Simulation summary

* CdZn4Se5 (space group R3m, rhombohedral), under biaxial strain of -0.75% in the (0001) plane: PBEsol (remark: without LO-TO splitting) highest-frequency Γ mode without LO–TO splitting 240 1/cm
* PdAuAgIn (space group I-4m2, tetragonal): HSE06 (remark: without LO-TO splitting) highest-frequency Γ mode without LO–TO splitting 159 1/cm
* Ag4Cd2InGa (space group Cmmm): BEEF-vdW (remark: without LO-TO splitting) highest-frequency Γ mode without LO–TO splitting 141 1/cm
* TiNb2Cr (space group P4/mmm, tetragonal): r²SCAN (remark: without LO-TO splitting) highest-frequency Γ mode without LO–TO splitting 252 1/cm
* Sr4Ir4TlCdSi2 (space group I4mm): PET-OMat-S (machine-learned potential) (remark: without LO-TO splitting) highest-frequency Γ mode without LO–TO splitting 365 1/cm
* NaGeO6I (space group P312, trigonal), under biaxial strain of -3% in the (0001) plane: r²SCAN (remark: without LO-TO splitting) highest-frequency Γ mode without LO–TO splitting 743 1/cm
* L21 MnCo2Ge, P = 5 GPa: HISS (remark: doubtful; without LO-TO splitting) highest-frequency Γ mode without LO–TO splitting 276 1/cm
* Zn3Se2Te (space group Pmm2, orthorhombic): r²SCAN (remark: without LO-TO splitting) highest-frequency Γ mode without LO–TO splitting 227 1/cm
* MgAuIn (space group F-43m, cubic): PET-OMat-S (machine-learned potential) (remark: without LO-TO splitting) highest-frequency Γ mode without LO–TO splitting 169 1/cm
* Ga3In2As4Sb (space group Imm2): PBEsol (remark: without LO-TO splitting) highest-frequency Γ mode without LO–TO splitting 250 1/cm
* Ca2V2O7 (space group P-1, triclinic), +3% strain along the [010] axis, no transverse cell relaxation: PBEsol (remark: without LO-TO splitting) highest-frequency Γ mode without LO–TO splitting 907 1/cm
* LiICl2 (space group P63/mmc, hexagonal): optB88-vdW (remark: without LO-TO splitting) highest-frequency Γ mode without LO–TO splitting 290 1/cm
* VMn2 (space group I4/mmm): BEEF-vdW (remark: without LO-TO splitting) highest-frequency Γ mode without LO–TO splitting 333 1/cm
* Ag4SiGeTe6 (space group Cm): r²SCAN (remark: without LO-TO splitting) highest-frequency Γ mode without LO–TO splitting 353 1/cm
* Hf2Zr2CN (space group Cmmm, orthorhombic): PBEsol (remark: without LO-TO splitting) highest-frequency Γ mode without LO–TO splitting 618 1/cm
* LuBrI2 (space group P21/m, monoclinic): r2SCAN+D3(BJ) (remark: without LO-TO splitting) highest-frequency Γ mode without LO–TO splitting 164 1/cm
* In3GaAlP5 (space group R3m, rhombohedral): PBEsol (remark: without LO-TO splitting) highest-frequency Γ mode without LO–TO splitting 437 1/cm
* Cd3STe2 (space group P3m1, trigonal): PBEsol (remark: without LO-TO splitting) highest-frequency Γ mode without LO–TO splitting 262 1/cm
* TiMoCu (space group P4/nmm, tetragonal): PET-MAD-S 1.6 (machine-learned potential) (remark: without LO-TO splitting) highest-frequency Γ mode without LO–TO splitting 264 1/cm
* rhombohedral Sb (space group R-3m), +3% biaxial strain in the (10-10) plane: HSE12s (remark: without LO-TO splitting) highest-frequency Γ mode without LO–TO splitting 170 1/cm; vs measured: unstrained Sb (A7 (Sb-I), R-3m): highest zone-centre phonon 149.8 cm⁻¹ (300 K, Raman spectroscopy)
* AgInZrSe3 (space group P21/m, monoclinic): PET-OMat-S (machine-learned potential) (remark: without LO-TO splitting) highest-frequency Γ mode without LO–TO splitting 221 1/cm
* MgHgTe2 (space group P3m1): PET-MAD-S 1.6 (machine-learned potential) (remark: without LO-TO splitting) highest-frequency Γ mode without LO–TO splitting 275 1/cm
* Si3Ge2Sn (space group Imm2, orthorhombic): LDA (remark: without LO-TO splitting) highest-frequency Γ mode without LO–TO splitting 464 1/cm
* Ti4MoWAl6 (space group C2/m, monoclinic): EAM (force field) (remark: without LO-TO splitting) highest-frequency Γ mode without LO–TO splitting 291 1/cm
* Ge3Si5 (space group R3m, rhombohedral), +1.6% uniaxial deformation along [0001]: r²SCAN (remark: without LO-TO splitting) highest-frequency Γ mode without LO–TO splitting 492 1/cm
* α-TiCr2, shear strain of +1.12% between the [001] and [110] directions: HSE12 (remark: without LO-TO splitting) highest-frequency Γ mode without LO–TO splitting 409 1/cm
* Au2BrI (space group P-421m, tetragonal), +0.5% uniaxial deformation along [110]: HSE06+D3(BJ) (remark: doubtful: it relaxed to a cell whose proportions differ from the given one's by over 8%; without LO-TO splitting) highest-frequency Γ mode without LO–TO splitting 239 1/cm
* SrBe2P2 (space group P-3m1, trigonal): PET-OMAD-S+D3(BJ) (machine-learned potential) (remark: without LO-TO splitting) highest-frequency Γ mode without LO–TO splitting 537 1/cm
* FePdPt2 (space group P4/mmm), +1.5% uniaxial strain along [110]: EAM (force field) (remark: without LO-TO splitting) highest-frequency Γ mode without LO–TO splitting 221 1/cm
* YInSe2 (space group R-3m, rhombohedral): PBEsol (remark: without LO-TO splitting) highest-frequency Γ mode without LO–TO splitting 202 1/cm
* CaMg5Se6 (space group C2/m, monoclinic), under biaxial strain of +0.5% in the (100) plane: PBEsol (remark: without LO-TO splitting) highest-frequency Γ mode without LO–TO splitting 312 1/cm
* CsCl-type KH, under biaxial strain of +1.2% in the (001) plane: PET-OMat-S+D3(BJ) (machine-learned potential) (remark: without LO-TO splitting) highest-frequency Γ mode without LO–TO splitting 428 1/cm